Compound & Space group & System & expt. & Method & V/N [Å3/atom] \\
\hline
tetragonal TiTaRuAl & No. 99 & - & - & LDA & 15.2 \\
Cr3Co2ZnO8 & R-3m & - & - & PBE+U & 10.8 \\
cubic HfCo2 & No. 227 & P = 9 GPa & HfCo2 (Fd-3m) at ambient pressure: volume 13.68 Å³/atom (diffraction) & r2SCAN & 12.5 \\
orthorhombic CuScCl4 & No. 65 & P = 6 GPa & - & PBEsol & 19.3 \\
rhombohedral Sb2Te3 & No. 166 & P = 4 GPa & Sb2Te3 (R-3m) at ambient pressure: volume 31.97 Å³/atom (302 K, diffraction) & LDA & 28.4 \\
trigonal InGa4YN6 & No. 156 & - & - & PET-OMat-S (machine-learned potential) & 13.5 \\
rhombohedral ordered CuSn0.5Si0.25Ge0.25O3 & No. 146 & - & - & PBE & 10.4 \\
4H-SiC & - & +1.6% (11-20) biaxial strain & unstrained SiC (R3m): volume 10.35 Å³/atom (diffraction) & PET-OMAD-S (machine-learned potential) & 10.6 \\
ScAlO3 & R32 & - & ScAlO3 (Pnma): volume 9.30 Å³/atom (293 K, diffraction) & r2SCAN & 10.1 \\
2H-WTe2 & P63/mmc & - & - & r2SCAN+rVV10 & 25.8 \\
NaLiTa2Se6 & Cmmm & - & - & PBEsol & 22.8 \\
orthorhombic Pt2NiAg2Cu7 & No. 47 & -3.6% (001) biaxial strain & - & EAM (force field) & 12.6 \\
tetragonal ordered Ba0.5Ca0.5TiO3 & No. 123 & under uniaxial strain of +0.8% in the [110] direction & - & PBE & 12.4 \\
cubic Laves phase SrPd2 & - & - & volume 19.97 Å³/atom (diffraction) & r2SCAN+rVV10 & 20.0 \\
HgSnSTe & P4/mmm & at 1.5 GPa & - & SevenNet-0 (machine-learned potential) & 26.7 \\
orthorhombic ordered Si3.5Ge0.5C3 & No. 44 & under uniaxial strain of +1.6% in the [001] direction & - & PBE & 11.6 \\
orthorhombic Si2CSn & No. 25 & P = 9 GPa & - & PET-OMAD-S (machine-learned potential) & 16.1 \\
hexagonal CrSi2 & No. 181 & - & volume 12.02 Å³/atom (diffraction) & WC & 11.7 \\
MnFePt3Ni3 & P-4m2 & -3% biaxial strain in the (001) plane & - & PBE & 12.9 \\
trigonal InB2As3 & No. 156 & - & - & LDA & 17.1 \\
K2TaBiO6 & P4/mmm & - & - & r2SCAN & 13.6 \\
rhombohedral GaP & No. 166 & P = 4 GPa & GaP (F-43m) at ambient pressure: volume 20.24 Å³/atom (diffraction) & LDA & 18.9 \\
monoclinic Mo2CoS4 & No. 12 & +2% (010) biaxial strain & unstrained Mo2CoS4 (C2/m): volume 15.82 Å³/atom (diffraction) & GFN1-xTB (tight binding) & 16.4 \\
zinc-blende AlP & F-43m & - & - & LDA & 20.0 \\